{"formula": "WMo3Te8", "sg": "Pmm2", "case": "+0.5% uniaxial strain along [100]", "xc": "rev-vdW-DF2", "volume per atom [Å3/atom]": 25.5}
{"formula": "Bi3Sb3Se2STe6", "case": "sheet, +4.5% uniaxial strain in its plane, at right angles to a shortest lattice vector", "xc": "PBE", "remark": "doubtful", "electron affinity (EA) [eV]": 5.13}
{"formula": "distrontium cuprate", "sg": "Immm", "case": "uniaxial strain ε = +0.75% along [010]", "xc": "PBE", "remark": "doubtful", "axial stress under uniaxial loading (tensile positive) [GPa]": 1.001}
{"formula": "CsLuAg8Sb4", "sg": "C2/m", "xc": "PET-OMAD-S (machine-learned potential)", "remark": "without LO-TO splitting", "top zone-centre optical mode [1/cm]": 178}
{"formula": "TiWO5", "sg": "I4mm", "xc": "RPBE", "remark": "doubtful", "electron effective mass [mₑ]": 0.39}
{"formula": "Cu5Co3", "sg": "P-6m2", "xc": "r2SCAN", "net magnetic moment μ [μ_B/atom]": 0.70}
{"formula": "cobalt arsenide", "sg": "Cmc21", "observed": "CoAs (Cmcm): volume = 13.43 Å³/atom (diffraction)", "xc": "vdW-DF2", "volume per atom [Å3/atom]": 15.5}
{"formula": "Ga2In3As5", "sg": "R3m", "xc": "r2SCAN", "remark": "doubtful: the gap is so narrow that the bands may be crossed or inverted", "calculated energy band gap [eV]": 0.07}
{"formula": "Pb8S3Se5", "sg": "P2/m", "xc": "PBEsol", "calculated energy band gap [eV]": 0.15}
{"formula": "KScHf2O6", "sg": "Amm2", "xc": "PBEsol", "hole eff. mass (directional harmonic avg.) [mₑ]": 1.753}
{"formula": "Cu7In3", "sg": "C2", "case": "uniaxial strain ε = +2% along [010]", "xc": "PW91+SOC", "mean density of states in a window of roughly ±0.2 eV centred on EF [states/eV per atom]": 0.273}
{"formula": "InAl3O6", "sg": "R3", "case": "biaxial ε∥ = +2%, (0001) plane", "xc": "PBEsol+D3(BJ)", "calculated min. direct gap [eV]": 3.254}